Simulation summary

Formula; Symmetry; System; Theory; Remark; Result; experimental value
tetragonal MgAs₄; P4₁2₁2; -; hybrid DFT (HSE06); -; theoretical bandgap energy 1.47 eV; -
guanajuatite (Bi₂Se₃); -; -; DFT (r2SCAN); -; atomic volume 29.8 A^3/atom; volume 28.11 Å³/atom (diffraction)
NV⁻ center in diamond with Si at the back site under (+1, −2, −0.5)% strain; -; -; r2SCAN hyperfine tensor; -; ¹³C dipolar hyperfine coupling b at C1 26.3 MHz; -
cubic TaRhBa₂O₆; Fm3̄m; -; DFT (r2SCAN); -; decomposition energy ΔEd (compound minus competing phases) 17 meV per atom; -
L12 Pt3Zn; Pm-3m; (111) surface; DFT (r2SCAN); -; workfunction 5.19 eV; -
orthorhombic IrRe (001); Pmma; -; DFT (PBE); -; workfunction 5.08 eV; -
trigonal CdBr; P3̄m1; -; DFT (r2SCAN); -; r2SCAN-calculated ε_inf 4.68; -
orthorhombic SnCe₂S₅; Pbam; U: 5, valence: 3; r2SCAN+U, with Ce³⁺ and U = 5 eV; -; "r2SCAN+U energy of the highest occupied 4f state -2.4 eV; energy position of the first unoccupied 4f state from r²SCAN+U 3.5 eV"; -
rhombohedral SnHgF₆; R3̄; -; rev-vdW-DF2; -; theoretical bandgap energy 2.43 eV; -
rhombohedral InLa₃O₆; R3̄; -; DFT (r2SCAN); -; net magnetic moment μ 0.00 μ_B/atom; -
orthorhombic PtPdMg; Pnma; -; DFT (r2SCAN); -; atomic volume 15.3 A^3/atom; -
Th3WN6; R-3m; -; DFT (r2SCAN); -; "ρ_calc 10.49 g cm⁻³; decomposition energy ΔEd (compound minus competing phases) 662 meV per atom; cohesive energy Ec 6.45 eV per atom; D(EF) 0.45 per eV per atom"; -
orthorhombic SnRu₂Er₂; Cmmm; -; DFT (r2SCAN); -; E_f -0.48 eV per atom; -
gallium-doped germanium with a dopant concentration of 10^20.45 cm⁻³, grown at 900 °C under a hydrogen partial pressure of 10^−4 bar and subsequently annealed at 600 °C; -; -; VASP (PBEsol with hybrid band edges); in holes, at the solubility limit; doping limit in cm⁻³ (log10) 20.67; -
monoclinic LuCsO₂; P2₁/m; temperature: 300, carriers: holes, doping: 19; strained cells' stresses (r2SCAN+rVV10); -; longitudinal elastic constant cl (input to AMSET) 88 GPa; -
LuBi3(AsO4)4; P-4m2; -; DFT (r2SCAN); -; r2SCAN-calculated ε_inf 4.16; -